Task: estimate the DFT-PBEsol result for Ga6PN5 [P31m] (biaxially strained by +1% in the (0001) plane).
Answer: cell volume per atom 12.8 A^3/atom

Q: What does PBE+D3(BJ) give for HfS3 [P21/m] (+4.5% biaxial strain in the (001) plane, other dimensions held) (remark: doubtful)?
A: The static ε_r is 11.0.

Q: What does DFT-PBE give for InAlP2 [P-4m2] (uniaxial strain ∥ [110]: -0.5%)?
A: The average strain perpendicular to the loading direction is 0.172 %.

Q: What does rSCAN give for InP?
A: The calculated minimum vertical band gap is 1.010 eV.
In the lab, InP (F-43m) shows a band gap of 1.35 eV (300 K).

Task: estimate the DFT-PBEsol result for HfSnO4 [Cmmm] (at 5 GPa).
Answer: static ε_r 16.3

Q: What does DFT-r2SCAN give for Co3Pd [Imm2] (non-spin-polarized)?
A: The mean density of states in a window of roughly ±0.4 eV centred on E_F is 2.503 states/eV per atom.

Q: What does r2SCAN+D4 give for MgHgSe2 [P3m1]?
A: The C33 is 81.36 GPa, the C44 is 12.42 GPa, the VRH Poisson's ratio is 0.368, the longitudinal acoustic velocity (polycrystalline average) is 3.505 km/s, the transverse wave speed c_T in a polycrystalline solid is 1.600 km/s and the θ_D from elastic constants is 177.6 K.

Task: estimate the TPSS result for CdTe [P63/mmc] (remark: doubtful).
Answer: mean density of states in a window of roughly ±0.4 eV centred on E_F 0.181 states/eV per atom

Task: estimate the DFT-PBEsol result for YCl3 [P63/m].
Answer: electron effective mass 1.16 m₀

Task: estimate the vdW-DF-cx result for AuPSSe [R3m] (at 3 GPa).
Answer: calculated VBM–CBM gap 0.00 eV

Task: estimate the r2SCAN+rVV10 result for Sn2PtS3Se3 [Cm] (+1.6% biaxial strain in the (001) plane).
Answer: ΔE vs. the undeformed cell 5.639 meV/atom and mean biaxial stress (tension positive) 2.397 GPa

Q: What does PBE+D2 give for ScNbGe2 [Amm2]?
A: The calculated VBM–CBM gap is 0.00 eV.

Task: estimate the DFT-PBE result for Ta2TiMoO8 [Imm2] (remark: doubtful).
Answer: largest single-site spin moment (m_max) 1.912 Bohr magnetons

Q: What does DFT-PBE give for Ir3Ag [Cmmm] (using the Pt3Ag cell parameters)?
A: The mean density of states in a window of roughly ±0.2 eV centred on E_F is 1.631 states/eV per atom and the average electron speed at the Fermi level is 3.095 10⁵ m/s.

Task: estimate the HSEsol result for Nb2TiVSe8 [C2/m] (biaxially strained by +1.5% in the (001) plane).
Answer: magnetic moment 0.21 μB per atom

Q: What does PET-OMat-S (machine-learned potential) give for cubic perovskite SrRuO3?
A: The longitudinal acoustic velocity (polycrystalline average) is 6.064 km/s, the transverse wave speed c_T in a polycrystalline solid is 3.107 km/s and the θ_D from elastic constants is 446.3 K.
Experimentally, SrRuO3 (Pnma) has a longitudinal speed of sound of 6.312 km/s (polycrystal, 295 K, experimental column of Table IV) and a transverse speed of sound of 3.083 km/s (polycrystal, 295 K, experimental column of Table IV). Experimentally, SrRuO3 (orthorhombic distorted perovskite, Pnma) has a Debye temperature of 368 K (ceramic, calorimetric, thermal relaxation calorimetry).

Task: estimate the rev-vdW-DF2 result for WMo3SeTe7 [P3m1] (uniaxial strain ∥ [11-20]: +1.5%).
Answer: cell volume per atom 24.9 A^3/atom

Task: estimate the DFT-PBEsol result for IrAgCd4Al2 [R3m] (at 10 GPa).
Answer: mean density of states in a window of roughly ±0.2 eV centred on E_F 0.355 states/eV per atom

Task: estimate the PET-MAD-S 1.6+D3(BJ) (machine-learned potential) result for ZnSe [P4/nmm] (biaxially strained by +1.5% in the (001) plane).
Answer: cell volume per atom 22.2 A^3/atom
Measurements on unstrained ZnSe (F-43m) find a volume of 22.76 Å³/atom (diffraction).

Task: estimate the DFT-PBEsol result for CuGe2N3 [Cmc21] ((001) biaxial strain, ε_∥ = -2.4%, ε_⊥ = 0).
Answer: calculated VBM–CBM gap 0.00 eV

Q: What does DFT-PBE give for Cu3Ni2 [P4/mmm] (remark: doubtful)?
A: The E_form is 0.03 eV/atom.

Task: estimate the DFT-PBEsol result for MnP-type FeP [Pnma] (biaxially strained by +4.5% in the (001) plane).
Answer: cell volume per atom 11.6 A^3/atom
As measured, unstrained FeP (Pnma) has a volume of 11.80 Å³/atom (diffraction).

Q: What does DFT-PBEsol give for perovskite CsCdF3 (uniaxial strain ∥ [110]: +2%)?
A: The ΔE vs. the undeformed cell is 1.172 meV/atom and the tension-positive uniaxial stress is 1.234 GPa.

Q: What does DFT-PBEsol give for hieratite (K2SiF6)?
A: The E_form is -3.19 eV/atom.
As measured, it has a formation enthalpy of -2956 kJ/mol (298 K).